Computed values

When PtNiSi$_{2}$ (space group Pmc2$_{1}$) is calculated with r²SCAN, the volume is 13.5 Å³ per atom. When MgZrNi$_{2}$ (space group P4/mmm) is calculated with SevenNet-l3i5 (machine-learned potential), the volume is 15.9 Å³ per atom. We ran MACE-MPA-0 (machine-learned potential) on LaRh$_{2}$B$_{2}$P (space group I4/mmm) and found that its volume is 15.1 Å³ per atom. We ran LAK on LaRh$_{2}$Zn$_{2}$B (space group P4/mmm) and found that its volume is 17.1 Å³ per atom. We ran GGA-PBEsol on Ir$_{2}$GeSb (space group Pmc2$_{1}$) and found that its volume is 17.2 Å³ per atom. We ran r²SCAN on CaPd2Ge2 (space group I4/mmm) and found that its volume is 18.7 Å³ per atom. We ran HSE on Si2Ge3C (space group Imm2) (at 20 GPa) and found that its volume is 15.5 Å³ per atom. We ran PET-MAD-S 1.6 (machine-learned potential) on ZrV$_{5}$C$_{6}$ (space group P4/mmm) and found that its volume is 9.8 Å³ per atom. When TiFeNiSi$_{2}$ (space group I$\bar{4}$m2) is calculated with r²SCAN, the volume is 12.8 Å³ per atom. When GeSc$_{2}$Se$_{4}$ (space group R3m) is calculated with optB88-vdW, the volume is 25.1 Å³ per atom. We ran r²SCAN on ordered Mg$_{0.5}$Hg$_{0.5}$Se (space group I$\bar{4}$2d) and found that its volume is 27.8 Å³ per atom. When H4GeNCl3 (space group R3) is calculated with r2SCAN+rVV10, the volume is 17.3 Å³ per atom. When YSc$_{2}$InN$_{4}$ (space group P4/mmm) (+1% equibiaxial strain in (001)) is calculated with GGA-PBEsol, the volume is 12.6 Å³ per atom. We ran GGA-PBEsol on Mn$_{3}$PtAs (space group P$\bar{4}$m2) and found that its volume is 17.6 Å³ per atom. When PtPd$_{2}$In (space group P4/mmm) is calculated with PET-MAD-S 1.6 (machine-learned potential), the volume is 16.0 Å³ per atom. When RuNiIr (space group I4mm) is calculated with TM, the volume is 12.8 Å³ per atom. We ran PET-OMat-S (machine-learned potential) on HgCN$_{2}$ (space group I$\bar{4}$2d) and found that its volume is 17.6 Å³ per atom. In experiments on HgCN2 (P21/c), the volume is 15.25 Å³/atom (diffraction). We ran r²SCAN on CdZn$_{6}$Te$_{7}$ (space group R3m) and found that its volume is 29.5 Å³ per atom. When 2H-SnS$_{2}$ is calculated with PET-OMat-S+D3(BJ) (machine-learned potential), the volume is 22.6 Å³ per atom. When TiRh$_{2}$ (space group Cmmm) (+0.5% equibiaxial strain in (001)) is calculated with PET-OMAD-S (machine-learned potential), the volume is 14.0 Å³ per atom. We ran PET-OMat-S (machine-learned potential) on Zr$_{3}$VC$_{2}$N$_{2}$ (space group R$\bar{3}$m) (remark: not the ground state) and found that its volume is 11.8 Å³ per atom. When ScGa$_{2}$ (space group P2$_{1}$/m) is calculated with GGA-PBEsol, the volume is 17.8 Å³ per atom. When ScGa2 (Imma) is measured, the volume is 18.06 Å³/atom (diffraction). We ran SevenNet-0 (machine-learned potential) on ilmenite-type ZnGeO3 (space group R-3) and found that its volume is 10.4 Å³ per atom. We ran GGA-PBEsol on ordered In$_{0.5}$Al$_{0.5}$N (space group P3m1) (uniaxial [0001] strain of -1.5%) and found that its volume is 12.8 Å³ per atom. When WFe2 (space group Fd-3m) is calculated with r2SCAN+rVV10, the volume is 12.7 Å³ per atom. We ran PET-MAD-S 1.6 (machine-learned potential) on TaTi$_{2}$Si$_{3}$C$_{6}$ (space group P3m1) and found that its volume is 11.9 Å³ per atom. We ran PET-OMat-S (machine-learned potential) on IrPd (space group P-6m2) and found that its volume is 14.8 Å³ per atom. We ran HSEsol+SOC on Au$_{3}$Ag$_{2}$Sn (space group R32) and found that its volume is 17.5 Å³ per atom. When BiSb$_{3}$O$_{8}$ (space group C2) is calculated with GGA-PBEsol, the volume is 12.9 Å³ per atom. We ran SevenNet-0 (machine-learned potential) on B2Al2PAs3 (space group Cm) and found that its volume is 17.9 Å³ per atom. When MnFeB$_{2}$ (space group Amm2) (+4.5% equibiaxial strain in (001)) is calculated with GGA-PBEsol, the volume is 8.4 Å³ per atom. When HfRuNiAl (space group F-43m) is calculated with PET-OMat-S (machine-learned potential), the volume is 14.8 Å³ per atom.